DFT results

Task: estimate the revPBE+D3(BJ) result for cinnabar (mercury sulfide) (P3₂21, no. 154) (-3% equibiaxial strain in (0001), other strain components zero) (remark: without LO-TO splitting).
Answer: highest phonon wavenumber at q = 0 (without LO–TO splitting) 309 cm-1
As measured, unstrained HgS (P3121) has a highest zone-centre phonon of 342 cm⁻¹ (Raman and infrared spectroscopy).

Q: What does GFN1-xTB (tight binding) give for tetragonal ZrMoS₅ (zirconium molybdenum sulfide) (I4mm, no. 107) (6 GPa)?
A: The theoretical electronic band gap is 0.00 eV.